DFT results

PET-OMat-S (machine-learned potential) gives MnFePt6 [P4/mmm] a volume per atom of 15.0 Å3/atom.
PBEsol predicts that TiCrO3 [R-3] has a volume per atom of 9.8 Å3/atom.
When unstrained RuAs2 (Pnnm) is measured, the volume is 16.61 Å³/atom (diffraction). PBEsol predicts that marcasite-type RuAs2 [Pnnm] (uniaxial strain ε = +0.75% along [010]) has a volume per atom of 16.6 Å3/atom.
PBE predicts that Ho4CoAl12 [Im-3m] has a volume per atom of 18.4 Å3/atom.
PBEsol gives ordered Sn0.25Si0.25Ge0.5 [P3m1] a volume per atom of 24.9 Å3/atom.
SevenNet-0 (machine-learned potential) gives CoNiGeSi [P4mm] a volume per atom of 12.3 Å3/atom.
PBE gives RuW2NbO8 [Cmmm] a volume per atom of 11.4 Å3/atom.
When Ca2CuO2Cl2 (I4/mmm) is measured, the volume is 15.99 Å³/atom (diffraction). PBE predicts that Ca2CuO2Cl2 [I4/mmm] has a volume per atom of 16.6 Å3/atom.
r2SCAN gives LaGaSb2 [C222_1] a volume per atom of 27.9 Å3/atom.
rev-vdW-DF2 gives Sn2CGe [P-4m2] (remark: doubtful) a volume per atom of 22.4 Å3/atom.
PET-MAD-S 1.6 (machine-learned potential) predicts that TaNbO5 [P2/m] has a volume per atom of 17.9 Å3/atom.
r2SCAN gives Pb2SnHf3O9 [P-3m1] (remark: doubtful) a volume per atom of 14.1 Å3/atom.
PBE+D3(BJ) gives ordered WS0.5Se1.5 [P-6m2] a volume per atom of 19.2 Å3/atom.
PBE+D3 gives CuAu-ordered GaP0.5As0.5 a volume per atom of 22.0 Å3/atom.
PBEsol gives Mg2Nb [Fddd] a volume per atom of 21.2 Å3/atom.
PBEsol gives BeZnS2 [R3m] ((0001) in-plane biaxial strain of +2%) a volume per atom of 17.2 Å3/atom.
PBE gives NbMoN2 [P-3m1] (uniaxial strain ε = -1% along [0001]) a volume per atom of 10.4 Å3/atom.
PBEsol predicts that ordered Na0.5Li0.5Se [P-6m2] has a volume per atom of 21.9 Å3/atom.
PBE predicts that VNbC2 [P4/mmm] has a volume per atom of 10.3 Å3/atom.
r2SCAN predicts that Sc4O4TeSe [Cmmm] has a volume per atom of 15.6 Å3/atom.
BLYP gives IrPd2Au3 [C2/m] ((100) in-plane biaxial strain of -0.8%) a volume per atom of 17.6 Å3/atom.
PBEsol gives MgMn6Sn6 [P6/mmm] (-0.5% biaxial strain in the (0001) plane) a volume per atom of 16.7 Å3/atom.
As measured, Ta2O5 (Pmmm) has a volume of 12.73 Å³/atom (diffraction). r2SCAN gives Ta2O5 [Cmmm] a volume per atom of 13.9 Å3/atom.
Experiment gives unstrained Si3N4 (P31c) a volume of 10.49 Å³/atom (diffraction). MACE-MPA-0 (machine-learned potential) gives alpha-Si3N4 [P31c] ((0001) in-plane biaxial strain of -1%) a volume per atom of 10.5 Å3/atom.